Simulation summary

Within DFT-r2SCAN, thortveitite-type zinc pyrovanadate is found to have an atomic volume of 12.1 Å³ per atom. In the lab, it shows a volume of 12.71 Å³/atom (diffraction).
Within HISS, Cu3CS4 [I-42m] (-0.5% strain applied along the [001] axis) is found to have a calculated electronic band gap of 0.00 eV.
LaSc4Ga5 [P4/mmm] was studied in DFT-r2SCAN, where its E_form equals -0.64 eV atom⁻¹.
europium disilicide (EuSi2) [I4_1/amd] was studied in DFT-PBEsol, where its softest optical mode frequency at q = 0 (negative if unstable) equals 99.71 cm⁻¹.
Within PET-MAD-S 1.6 (machine-learned potential), Ga2In3As2Sb3 [C2] is found to have a Debye characteristic temperature from elastic data of 230.7 K.
Within DFT (LDA), the zirconium silver sulfide ZrAg3S4 [P-43m] is found to have a calculated electronic band gap of 0.00 eV.
Within SevenNet-0+D3(BJ) (machine-learned potential), HfPtO4 [I41md] is found to have an atomic volume of 12.0 Å³ per atom.
ZrIrCo4 intermetallic [F-43m] was studied in PBEsol+SOC, where its net magnetic moment μ equals 0.98 μ_B/atom.
Within r2SCAN+D3(BJ), SO2 [Aea2] (+1.6% uniaxial strain along [100]) is found to have a median optical excitation energy of 9.460 eV, a strain energy per atom of 0.056 meV/atom and a uniaxial stress (tension positive) of 0.262 GPa.
Hg8SeTe7 [R3m] was studied in MACE-MPA-0 (machine-learned potential), where its C44 equals 12.31 GPa, its ν_VRH equals 0.331, its polycrystalline longitudinal sound velocity equals 2.774 km/s, its vt (polycrystal) equals 1.393 km/s and its Debye characteristic temperature from elastic data equals 140.4 K.
Within PBEsol+SOC, the cobalt silicide Co3Si [Pm-3m] (FM spin arrangement) is found to have a calculated electronic band gap of 0.00 eV. In experiments on Co3Si (phase not stated), the band gap is 0 eV (metallic, no gap).
Within MACE-MPA-0 (machine-learned potential), the mercury indium oxide HgIn2O4 [Fd-3m] is found to have a G_Hill of 30.92 GPa, a Hill Young's modulus EH of 84.74 GPa, a C11 of 129.2 GPa, a C12 of 98.53 GPa, a C44 of 49.28 GPa and a ν_VRH of 0.370.